DFT results

[r2SCAN] AgAsSr (space group P6̄m2, no. 187): elastic modulus C33 = 87.18 GPa, elastic modulus C44 = 20.54 GPa, Poisson's ratio from the Hill-averaged bulk and shear moduli = 0.267, longitudinal sound speed in the polycrystalline material = 4.013 km/s, vt (polycrystal) = 2.263 km/s, θD from the mean sound velocity = 255.2 K [measured: AgAsSr (P63/mmc): Debye temperature = 220 K (single crystal, calorimetric, low-temperature Cp/T fit with T^3 and T^5 terms)]
[PBEsol] ordered Ta₀.₄Nb₀.₆ (space group I4/mmm, no. 139), at the lattice parameters of Ta₂Mo₃: elastic modulus C33 = 361.3 GPa, elastic modulus C44 = 46.33 GPa, Poisson's ratio from the Hill-averaged bulk and shear moduli = 0.402, longitudinal sound speed in the polycrystalline material = 5.024 km/s, vt (polycrystal) = 2.030 km/s, θD from the mean sound velocity = 271.0 K [measured: unstrained Ta0.4Nb0.6 (alloy, Im-3m): Debye temperature = 260 K]
[r2SCAN] Sc4PdAg3 (space group P4/mmm): elastic modulus C33 = 119.2 GPa, elastic modulus C44 = 42.64 GPa, Poisson's ratio from the Hill-averaged bulk and shear moduli = 0.346, longitudinal sound speed in the polycrystalline material = 4.620 km/s, vt (polycrystal) = 2.239 km/s, θD from the mean sound velocity = 278.9 K
[HSE06] Cu₂N₂Ti (space group P3̄m1, no. 164): elastic modulus C33 = 197.1 GPa, elastic modulus C44 = 83.97 GPa, Poisson's ratio from the Hill-averaged bulk and shear moduli = 0.271, longitudinal sound speed in the polycrystalline material = 6.740 km/s, vt (polycrystal) = 3.776 km/s, θD from the mean sound velocity = 577.4 K
[r2SCAN] BiCl₆Ga (space group R3̄, no. 148), at the lattice parameters of BiAlCl₆: elastic modulus C33 = 64.25 GPa, elastic modulus C44 = 28.64 GPa, Poisson's ratio from the Hill-averaged bulk and shear moduli = 0.260, longitudinal sound speed in the polycrystalline material = 3.810 km/s, vt (polycrystal) = 2.169 km/s, θD from the mean sound velocity = 247.2 K
[PBEsol+D3] Na2BrI (space group P4/mmm): elastic modulus C33 = 52.07 GPa, elastic modulus C44 = 7.97 GPa, Poisson's ratio from the Hill-averaged bulk and shear moduli = 0.275, longitudinal sound speed in the polycrystalline material = 3.262 km/s, vt (polycrystal) = 1.816 km/s, θD from the mean sound velocity = 197.4 K
[PBEsol] In₂ZnZr₃ (space group P4/mmm, no. 123): elastic modulus C33 = 151.5 GPa, elastic modulus C44 = 80.29 GPa, Poisson's ratio from the Hill-averaged bulk and shear moduli = 0.293, longitudinal sound speed in the polycrystalline material = 4.723 km/s, vt (polycrystal) = 2.555 km/s, θD from the mean sound velocity = 312.4 K
[r2SCAN] CoHf₃Sb₂Ti₃ (space group P6̄2m, no. 189), at the lattice parameters of Hf₃Zr₃CoSb₂: elastic modulus C33 = 133.2 GPa, elastic modulus C44 = 58.69 GPa, Poisson's ratio from the Hill-averaged bulk and shear moduli = 0.236, longitudinal sound speed in the polycrystalline material = 4.236 km/s, vt (polycrystal) = 2.489 km/s, θD from the mean sound velocity = 298.5 K
[PBEsol] CsNa₂P (space group R3̄m, no. 166): elastic modulus C33 = 17.57 GPa, elastic modulus C44 = 5.46 GPa, Poisson's ratio from the Hill-averaged bulk and shear moduli = 0.213, longitudinal sound speed in the polycrystalline material = 3.161 km/s, vt (polycrystal) = 1.908 km/s, θD from the mean sound velocity = 198.8 K
[LDA] Al₃Hf₂Ni (space group R3̄m, no. 166): elastic modulus C33 = 288.9 GPa, elastic modulus C44 = 90.03 GPa, Poisson's ratio from the Hill-averaged bulk and shear moduli = 0.240, longitudinal sound speed in the polycrystalline material = 5.601 km/s, vt (polycrystal) = 3.277 km/s, θD from the mean sound velocity = 435.3 K
[LDA] Ca₂F₂Te (space group P3̄m1, no. 164): elastic modulus C33 = 131.4 GPa, elastic modulus C44 = 41.73 GPa, Poisson's ratio from the Hill-averaged bulk and shear moduli = 0.268, longitudinal sound speed in the polycrystalline material = 4.980 km/s, vt (polycrystal) = 2.805 km/s, θD from the mean sound velocity = 346.5 K
[PBEsol] Al₃NiPtRh (space group P4mm, no. 99): elastic modulus C33 = 222.5 GPa, elastic modulus C44 = 108.3 GPa, Poisson's ratio from the Hill-averaged bulk and shear moduli = 0.352, longitudinal sound speed in the polycrystalline material = 5.499 km/s, vt (polycrystal) = 2.628 km/s, θD from the mean sound velocity = 373.4 K
[HSEsol] Mo₃Ta₂ (space group I4/mmm, no. 139): elastic modulus C33 = 468.2 GPa, elastic modulus C44 = 73.44 GPa, Poisson's ratio from the Hill-averaged bulk and shear moduli = 0.331, longitudinal sound speed in the polycrystalline material = 5.451 km/s, vt (polycrystal) = 2.739 km/s, θD from the mean sound velocity = 362.9 K
[PBEsol] AuFSeSr (space group P4/nmm, no. 129): elastic modulus C33 = 73.83 GPa, elastic modulus C44 = 31.25 GPa, Poisson's ratio from the Hill-averaged bulk and shear moduli = 0.321, longitudinal sound speed in the polycrystalline material = 3.562 km/s, vt (polycrystal) = 1.830 km/s, θD from the mean sound velocity = 226.7 K
[LDA] NaTaO2 (space group P63/mmc): elastic modulus C33 = 276.5 GPa, elastic modulus C44 = 90.37 GPa, Poisson's ratio from the Hill-averaged bulk and shear moduli = 0.221, longitudinal sound speed in the polycrystalline material = 6.059 km/s, vt (polycrystal) = 3.625 km/s, θD from the mean sound velocity = 545.3 K
[HSE06] Mo3Au2 (space group I4/mmm): elastic modulus C33 = 285.4 GPa, elastic modulus C44 = 100.2 GPa, Poisson's ratio from the Hill-averaged bulk and shear moduli = 0.323
[HSE06] AgBr₅ClCs₂Sn (space group I4mm, no. 107): elastic modulus C33 = 36.17 GPa, elastic modulus C44 = 9.09 GPa, Poisson's ratio from the Hill-averaged bulk and shear moduli = 0.320, longitudinal sound speed in the polycrystalline material = 2.844 km/s, vt (polycrystal) = 1.463 km/s, θD from the mean sound velocity = 150.0 K
[PBEsol] BiGaHf₂Ni₂ (space group P4̄m2, no. 115): elastic modulus C33 = 250.2 GPa, elastic modulus C44 = 69.75 GPa, Poisson's ratio from the Hill-averaged bulk and shear moduli = 0.265, longitudinal sound speed in the polycrystalline material = 4.519 km/s, vt (polycrystal) = 2.557 km/s, θD from the mean sound velocity = 323.7 K
[PBEsol] BFMg₂O₃ (space group R3̄c, no. 167): elastic modulus C33 = 83.17 GPa, elastic modulus C44 = 5.82 GPa, Poisson's ratio from the Hill-averaged bulk and shear moduli = 0.387
[r2SCAN] In₃Ta₂ (space group P4/m, no. 83): elastic modulus C33 = 173.2 GPa, elastic modulus C44 = 61.54 GPa, Poisson's ratio from the Hill-averaged bulk and shear moduli = 0.333, longitudinal sound speed in the polycrystalline material = 3.999 km/s, vt (polycrystal) = 2.002 km/s, θD from the mean sound velocity = 246.7 K
[r2SCAN] KB2BiO6 (space group R-3): elastic modulus C33 = 54.94 GPa, elastic modulus C44 = 20.94 GPa, Poisson's ratio from the Hill-averaged bulk and shear moduli = 0.267, longitudinal sound speed in the polycrystalline material = 4.665 km/s, vt (polycrystal) = 2.628 km/s, θD from the mean sound velocity = 365.8 K
[r2SCAN] CsRbCd2Bi2 (space group P4mm): elastic modulus C33 = 22.43 GPa, elastic modulus C44 = 4.90 GPa, Poisson's ratio from the Hill-averaged bulk and shear moduli = 0.292, longitudinal sound speed in the polycrystalline material = 2.136 km/s, vt (polycrystal) = 1.157 km/s, θD from the mean sound velocity = 114.2 K
[HSE06] BiSbTi₂Zr₂ (space group I4mm, no. 107): elastic modulus C33 = 179.1 GPa, elastic modulus C44 = 34.42 GPa, Poisson's ratio from the Hill-averaged bulk and shear moduli = 0.330, longitudinal sound speed in the polycrystalline material = 4.747 km/s, vt (polycrystal) = 2.389 km/s, θD from the mean sound velocity = 289.6 K
[PBEsol] InAl4P4As (space group I-4), on the lattice of GaAl4P4As: elastic modulus C33 = 131.2 GPa, elastic modulus C44 = 55.23 GPa, Poisson's ratio from the Hill-averaged bulk and shear moduli = 0.312, longitudinal sound speed in the polycrystalline material = 6.700 km/s, vt (polycrystal) = 3.504 km/s, θD from the mean sound velocity = 423.9 K
[PBEsol] Ru₄W (space group I4/m, no. 87): elastic modulus C33 = 489.7 GPa, elastic modulus C44 = 226.9 GPa, Poisson's ratio from the Hill-averaged bulk and shear moduli = 0.279, longitudinal sound speed in the polycrystalline material = 6.348 km/s, vt (polycrystal) = 3.516 km/s, θD from the mean sound velocity = 485.6 K
[r2SCAN] HfIn₅Pt (space group P4/mmm, no. 123): elastic modulus C33 = 132.0 GPa, elastic modulus C44 = 17.80 GPa, Poisson's ratio from the Hill-averaged bulk and shear moduli = 0.381, longitudinal sound speed in the polycrystalline material = 3.469 km/s, vt (polycrystal) = 1.524 km/s, θD from the mean sound velocity = 182.5 K
[vdW-DF-C09] ordered Ba₀.₅Ca₀.₅Te (space group P4/mmm, no. 123), at the lattice parameters of BaSrTe₂: elastic modulus C33 = 80.94 GPa, elastic modulus C44 = 17.02 GPa, Poisson's ratio from the Hill-averaged bulk and shear moduli = 0.232, longitudinal sound speed in the polycrystalline material = 3.706 km/s, vt (polycrystal) = 2.189 km/s, θD from the mean sound velocity = 212.6 K
[HSE06] Co₂Ga₂Sn (space group P3̄m1, no. 164): elastic modulus C33 = 299.9 GPa, elastic modulus C44 = 50.06 GPa, Poisson's ratio from the Hill-averaged bulk and shear moduli = 0.312, longitudinal sound speed in the polycrystalline material = 5.224 km/s, vt (polycrystal) = 2.728 km/s, θD from the mean sound velocity = 371.6 K
[HSE06] CsK2I3 (space group P-3m1): elastic modulus C33 = 14.82 GPa, elastic modulus C44 = 7.95 GPa, Poisson's ratio from the Hill-averaged bulk and shear moduli = 0.278, longitudinal sound speed in the polycrystalline material = 2.282 km/s, vt (polycrystal) = 1.265 km/s, θD from the mean sound velocity = 113.9 K
[rVV10] Fe₄MoV₅ (space group P4/mmm, no. 123): elastic modulus C33 = 322.4 GPa, elastic modulus C44 = 67.10 GPa, highest spin moment of any atom = 1.047 Bohr magnetons, MAE (positive for easy axis) = -0.006 meV/atom, magnetocrystalline anisotropy energy density (positive for an easy axis) = -0.073 MJ/m³, M_orb for the most magnetic atomic species = 0.020 Bohr magnetons
[r2SCAN] Al₂Cd₃O₆ (space group R3m, no. 160): elastic modulus C33 = 320.2 GPa, elastic modulus C44 = 4.93 GPa, Poisson's ratio from the Hill-averaged bulk and shear moduli = 0.444
[HSE06] AuCu₂GaHf₄ (space group R3̄m, no. 166): elastic modulus C33 = 216.7 GPa, elastic modulus C44 = 36.99 GPa, Poisson's ratio from the Hill-averaged bulk and shear moduli = 0.364, longitudinal sound speed in the polycrystalline material = 3.865 km/s, vt (polycrystal) = 1.789 km/s, θD from the mean sound velocity = 228.8 K